| Formula | Space group | System | Method | V/N [A^3/atom] | measured |
|---|---|---|---|---|---|
| ordered Mg0.5Zn0.5O | R-3m | +0.8% uniaxial strain along [0001] | r2SCAN | 9.6 | - |
| AgInSn2 | P4/mmm | - | r2SCAN | 24.3 | - |
| Ge5SSe2Te2 | Cm | - | HSE12s | 24.7 | - |
| LiZn2GaS4 | I-42m | at 5 GPa | HSE06 | 18.6 | - |
| GaMoO4F | P4/nmm | at 8 GPa | SOGGA | 12.2 | - |
| Zn3Al | Pm-3m | - | BEEF-vdW | 15.9 | - |
| Pb3Zn3Se5Te | P3m1 | - | r2SCAN | 30.9 | - |
| YAlN2 | P3m1 | -1.5% uniaxial strain along [1-100] | PBEsol | 14.0 | - |
| LaY2NC2 | P-3m1 | +1% biaxial strain in the (0001) plane | HSE06 | 17.2 | - |
| MgAg2Te2 | P-3m1 | - | PET-OMAD-S (machine-learned potential) | 24.3 | - |
| MgSc2O4 | Cmcm | - | rigid-ion Morse (force field) | 11.0 | - |
| chalcopyrite ZnSnAs2 | - | -1% biaxial strain in the (001) plane | HSE12s | 25.1 | unstrained ZnSnAs2 (I-42d): volume = 25.04 Å³/atom (diffraction) |